GaIn2N2As (space group P3m1), +2% strain applied along the [0001] axis; PBE; V/N: 18.5 Å3/atom
diplatinum silicide (space group Pnma); PBEsol; V/N: 14.5 Å3/atom; vs measured: Pt2Si (I4/mmm): volume 15.49 Å³/atom (diffraction)
Ti3CaBa2O9 (space group P4/mmm); PBE; V/N: 12.7 Å3/atom
NbScSrBaO6 (space group P4/nmm); PBE; V/N: 14.0 Å3/atom
monoclinic hafnium dioxide (space group P2_1/c); PET-MAD-S 1.6 (machine-learned potential); V/N: 11.6 Å3/atom; vs measured: volume 11.53 Å³/atom (diffraction)
ordered Sn0.5Si0.5Se2 (space group C2), biaxial ε∥ = -1.5%, (010) plane; PET-MAD-S 1.6 (machine-learned potential); V/N: 30.6 Å3/atom
PbCdSSe (space group R3m); PBEsol; V/N: 23.9 Å3/atom
NiPtSi (space group F-43m); r²SCAN; V/N: 14.4 Å3/atom
PbSc2TiO6 (space group R32); rVV10; V/N: 13.1 Å3/atom
Al4La (space group I4/mmm); r²SCAN; V/N: 21.1 Å3/atom
CrF2 (space group P21/c), +1.5% uniaxial strain along [100]; SevenNet-0+D3(BJ) (machine-learned potential) (remark: doubtful: it relaxed to a cell whose proportions differ from the given one's by over 8%); V/N: 13.0 Å3/atom; vs measured: unstrained CrF2 (P21/c): volume 12.96 Å³/atom (diffraction)
ordered Mo0.5W0.5 (space group Cmm2); MACE-MPA-0 (machine-learned potential); V/N: 15.9 Å3/atom
Cd3Zn3C2Te2 (space group Cmm2); PBE; V/N: 20.6 Å3/atom
CdZn2Mg3Se6 (space group P31m); PBEsol; V/N: 25.2 Å3/atom
ordered Sn0.25Ge0.25Si0.5O2 (space group Cmm2), biaxial ε∥ = -1.6%, (100) plane; PBEsol; V/N: 9.0 Å3/atom
lithium indate (space group P-6m2); MACE-MPA-0 (machine-learned potential); V/N: 12.8 Å3/atom